DFT results

tetragonal NaCuZnSnSe₄ in I-4, #82 by vdW-DF-C09 → volume per atom 26.1 A^3/atom
tetragonal Ca₂SF₂ in I4/mmm, #139 by HSE06 → volume per atom 16.6 A^3/atom
tetragonal ZrIr₂Zn in P4/mmm, #123 by PBEsol → volume per atom 15.2 A^3/atom
cubic Rb₂SnH₆ in Fm-3m, #225 by r2SCAN+SOC → volume per atom 17.3 A^3/atom
triclinic H₃BOF₄ in P-1, #2 by rVV10 (remark: doubtful: two programs disagree under rVV10) → volume per atom 9.1 A^3/atom [lab value: volume = 9.84 Å³/atom (diffraction)]
trigonal Hf₂CN₄ in P-3m1, #164 by PBEsol → volume per atom 12.1 A^3/atom
tetragonal KLiSe in P4/nmm, #129 by rev-vdW-DF2 → volume per atom 24.2 A^3/atom [lab value: volume = 24.62 Å³/atom (diffraction)]
trigonal Hg₅BeSe₂Te₄ in P3m1, #156 by PBEsol → volume per atom 30.5 A^3/atom
BeZn2S3 in Imm2 by r2SCAN → volume per atom 17.7 A^3/atom
rhombohedral RbAgBr₂ in R-3m, #166 by r2SCAN+SOC → volume per atom 31.3 A^3/atom
tetragonal NbVPt₃Zn in I4/mmm, #139 by r2SCAN-L → volume per atom 15.1 A^3/atom
orthorhombic Ta₅Nb in Cmmm, #65 by rev-vdW-DF2 → volume per atom 17.9 A^3/atom
orthorhombic V₅Ni in Cmmm, #65 by PBEsol → volume per atom 12.5 A^3/atom
tetragonal LaIr₂In₂ in I4/mmm, #139 by r2SCAN → volume per atom 22.2 A^3/atom
trigonal Zr₂SSeTe₂ in P3m1, #156, -1% (0001) biaxial strain by r2SCAN+rVV10 → volume per atom 27.3 A^3/atom
hexagonal YNi₃Cu₂ in P6/mmm, #191 by SevenNet-l3i5 (machine-learned potential) → volume per atom 14.1 A^3/atom